Within DFT (PBE), TaSi (tantalum silicide) [Pm3̄m] is found to have a density of states within about 0.2 eV of the Fermi level of 0.806 states/eV per atom.
hcp metallic lithium [P6₃/mmc] was studied in WC, where its density of states within about 0.2 eV of the Fermi level equals 0.490 states/eV per atom, its mean Fermi velocity equals 7.698 10⁵ m/s, its Drude plasma energy (mean over directions) equals 6.548 eV, its Drude plasma energy (in the basal plane) equals 6.551 eV, its Drude plasma energy (along c) equals 6.543 eV and its resistivity times mean free path, ρλ (mean over directions) equals 9.546 10⁻¹⁶ Ω m². When Li (Im-3m) is measured, the plasma energy is 6.4 eV (by fitting optical data) and the plasma energy is 6.4 eV (Drude fit to optical data).
Within DFT (LDA), Heusler TiCu2In [Fm-3m] is found to have a density of states within about 0.2 eV of the Fermi level of 0.473 states/eV per atom, a mean Fermi velocity of 4.468 10⁵ m/s, a shear modulus (Hill average) of 55.15 GPa, a Young's modulus (Hill average) of 147.3 GPa, an elastic constant C11 of 180.9 GPa and an elastic constant C12 of 133.8 GPa.
ordered Ti₀.₅Zr₀.₅C [I4₁/amd] was studied in PW91, where its density of states within about 0.2 eV of the Fermi level equals 0.148 states/eV per atom.